Task: estimate the AFQMC result for Ba2AuSb (Fm-3m).
Answer: E_coh 3.588 eV per atom

Q: What does HSE06+D3(BJ) give for a neutral Se monovacancy (VSe) (site 1 of 2) in W2SSe2Te (P3m1) (24-atom cell, from the pure elements) (remark: doubtful: it includes the strain energy of another functional's geometry)?
A: The E_form is 3.86 eV.

Task: estimate the HSE06 hybrid DFT result for an Al6Zn2Ni(10-10) slab (P-62m) (17.9 Å film) (remark: doubtful: the k-mesh, or the interpolation on it, may be too coarse).
Answer: D(E) averaged from about 0.2 eV below to about 0.2 eV above E_F 0.244 states/eV per atom

Task: estimate the PET-OMat-S (machine-learned potential) result for Se substituting for As (SeAs) (site 3 of 6) in Al3GaB2As6 (P3m1) (1 in 24).
Answer: substitutional energy -0.25 eV

Q: What does BEEF-vdW give for Zn substituting for Fe (next to 8 Fe) in Fe3Al (Fm-3m) (1 in 24)?
A: The D(E) averaged from about 0.4 eV below to about 0.4 eV above E_F is 0.953 states/eV per atom, the spin polarization near the Fermi level is -48.02 % and the max. atomic spin moment m_s is 2.455 μ_B.

Task: estimate the DFT (PBEsol) result for Y substituting for La (YLa) in HfLa2O5 (Cmcm) (1 in 8).
Answer: calculated widest band gap in the vicinity of the Fermi level 3.613 eV and calculated HOMO-LUMO energy gap ΔE_HL 3.613 eV

Q: What does PET-OMat-S (machine-learned potential) give for Pd2HoSi2 (I4/mmm)?
A: The average volume per atom is 17.1 Å³/atom.
Measurements on Pd2HoSi2 (I4/mmm) find a volume of 17.34 Å³/atom (diffraction).

Q: What does PET-OMAD-S (machine-learned potential) give for ZrAgAl (Cmcm)?
A: The lowest zone-center optical phonon frequency (negative if imaginary) is 80.01 cm^-1.

Task: estimate the HISS result for a Co5ZrHf4(101) slab (P4/mmm) (9.2 Å film).
Answer: electron work function 3.93 eV

Q: What does r2SCAN+D3(BJ) give for MoW2SnS8 (Pmm2)?
A: The a-axis lattice constant is 3.249 Å, the unit-cell edge length b is 12.22 Å and the c is 5.822 Å.

Task: estimate the r2SCAN meta-GGA result for Co6Hf2B (Fm-3m).
Answer: a-axis lattice constant 7.485 Å, ρ 11.43 g cm⁻³, mean distance to the closest neighbouring atom 2.105 Å and separation of the closest pair of atoms 1.949 Å

Task: estimate the EAM (force field) result for an AlPdTi(10-10) slab (P6_3/mmc) (3.8 Å film).
Answer: surface energy per unit area 1.39 J/m2